First-principles data

We ran PBEsol on antifluorite Na$_{2}$S and found that its E$_{f}$ is -1.1 eV atom⁻¹. In experiments on Na2S (Fm-3m), the formation enthalpy is -372 kJ/mol, or -1.29 eV/atom (cubic, 298 K).
When cotunnite-type SnCl2 (Pnma) is calculated with BEEF-vdW, the E$_{f}$ is -1.2 eV atom⁻¹. In experiments on it, the formation enthalpy is -325.1 kJ/mol (298 K, tabulated standard enthalpy of formation).